Simulation summary

| Formula | Symmetry | System | Method | Result | observed |
|---|---|---|---|---|---|
| Zn2AsBr | P2 | (001) biaxial strain, ε = +1.6% | PBE+D3(BJ) | directionally averaged hole effective mass (harmonic mean) 0.195 m0; strain energy 2.005 meV/atom; average in-plane stress (tensile positive) 0.999 GPa | - |
| Cu2Co3Ni3 | R-3m | - | PBE | atomic volume 11.2 Å3/atom | - |
| ordered WGe0.5Si1.5 | C2/m | - | PBE | density of electronic states g(E) within roughly 0.4 eV on either side of the Fermi level 0.156 states/eV per atom | - |
| AlInCdO4 | R3m | - | PBE | formation energy -1.87 eV atom⁻¹ | - |
| ZrSiC2 | Cm | - | PBE | shortest bond length from Si to its first coordination sphere 1.802 Å; largest Si–ligand distance in the first coordination shell 2.027 Å | - |
| Ga3InTeSe3 | P3m1 | - | MACE-MPA-0+D3(BJ) (machine-learned potential) | atomic volume 26.9 Å3/atom | - |
| cubic TiSrO3 | - | - | GW (G₀W₀@PBE) | calculated band gap Eg 3.20 eV | band gap = 3.2 eV (298 K) |
| cubic PbCsBr3 | - | uniaxially strained by -3% along [110] | PBE+D3(BJ) | atomic volume 41.7 Å3/atom | unstrained PbCsBr3 (Pm-3m): volume = 40.45 Å³/atom (diffraction) |
| hexagonal Ta5Si3 | P6_3/mcm | - | r²SCAN | density of electronic states g(E) within roughly 0.4 eV on either side of the Fermi level 0.566 states/eV per atom | - |
| GaIn3Se3S | - | atomically thin sheet, +0.75% equibiaxial in-plane strain | PET-OMAD-S (machine-learned potential) | strain energy 0.842 meV/atom; mean normal membrane stress (tension positive) 0.535 N/m | - |
| Nowotny–Juza ZnLiN | - | - | r2SCAN0 | calculated band gap Eg 3.17 eV | band gap = 1.98 eV (photoacoustic spectroscopy) |
| Bi2S3 | - | atomically thin sheet, uniaxial strain εxx = +6%, x ∥ shortest lattice vector | PBE | VBM depth below vacuum 6.43 eV | - |